Mn2OSe (P-4m2) by a study of an altermagnet's splitting in HSE06 (with r²SCAN+rVV10's k-mesh correction) => HSE06-calculated average altermagnetic (AM) splitting of opposite-spin bands 0.602 eV
MnNaGe2O6 (C2/c) by r²SCAN+U+rVV10 => formation energy -1.99 eV atom⁻¹
Na2SrV3O9 (P21/c) by r²SCAN+U => average volume per atom 13.4 Å³ per atom; vs observed: volume 13.54 Å³/atom (diffraction)
Cl2O (I41/amd) by r²SCAN+D4 => total magnetic moment per atom 0.00 μB per atom
CoMgSi (P-62m) by a learned potential, on a structure that the potential relaxed and DFT didn't => volume of the MLFF-optimized structure without DFT optimization 13.81 Å³ per atom, formation energy from a machine-learning potential on its own relaxed structure without DFT relaxation -0.231 eV atom⁻¹, MLIP energy above competing phases (MLIP-relaxed structure, no DFT relaxation) 141 meV atom⁻¹
marcasite-type OsP2 (Pnnm) by r2SCAN meta-GGA => density 9.44 g/cm3, E_hull (compound itself excluded from the hull) -129 meV atom⁻¹, cohesive energy of the solid 5.57 eV atom⁻¹; vs observed: density 9.541 g/cm³ (x-ray)
Fe2Ba4Te5I4 (I4/m) by r²SCAN+rVV10 => average volume per atom 37.3 Å³ per atom
Co16C (Im-3m) by r2SCAN meta-GGA => density 8.87 g/cm3, cohesive energy of the solid 4.81 eV atom⁻¹, density of states at the Fermi level 0.69 per eV per atom
ThHgSe2 (R-3m) by r²SCAN+rVV10 => bulk elastic modulus 19 GPa
MnZnSe2 (R3m) by r2SCAN meta-GGA => total magnetic moment per atom 0.00 μB per atom
V2Tl4O7 (P-3m1) by r2SCAN meta-GGA => total magnetic moment per atom 0.00 μB per atom
CsAlI4 (I-4) by r2SCAN meta-GGA => optical dielectric constant calculated with r2SCAN 3.43
Ti2KF7 (Amm2) by r²SCAN+U => formation energy -3.58 eV atom⁻¹
CrNa2F4 (P21/c) by r²SCAN+U fit to orders => magnon bandwidth W from a fit to the energies of magnetic configurations 4 meV, Curie-Weiss temperature from energy mapping 16 K, spin-wave stiffness constant from a fit to the energies of magnetic configurations 4 meV Å²; vs observed: Curie-Weiss temperature 0 K
CsI3 (Pnma) by HSE06 hybrid DFT => calculated VBM–CBM gap 2.67 eV; vs observed: band gap 1.79 eV (single crystal)
CaCuFe2O5 (Cmcm) by r2SCAN meta-GGA => density 5.20 g/cm3, E_hull (compound itself excluded from the hull) 39 meV atom⁻¹, cohesive energy of the solid 5.09 eV atom⁻¹
Bi3O2S2Cl (I4mm) by HSE06 hybrid DFT => calculated VBM–CBM gap 1.25 eV
Cu2SiSe3 (Cc) by DFT (PBE) => average volume per atom 21.3 Å³ per atom
IrCsO4 (Pnma) by HSE06 hybrid DFT => calculated minimum direct energy gap 1.91 eV
PtPbS (P213) by DFT (PBE) => total magnetic moment per atom 0.00 μB per atom
MnVF8 (C2/m) by r²SCAN+U+rVV10 => density 3.64 g/cm3, E_hull (compound itself excluded from the hull) 125 meV atom⁻¹
Fe3CaO5 (Cmcm) by r²SCAN+U => total magnetic moment per atom 0.00 μB per atom
LiF (P63/mmc) by HSE06 hybrid DFT => calculated VBM–CBM gap 11.53 eV; vs observed: LiF (Fm-3m): band gap 14.2 eV
SnW5Ta4 (R-3m) by HSE06 hybrid DFT => calculated VBM–CBM gap 0.00 eV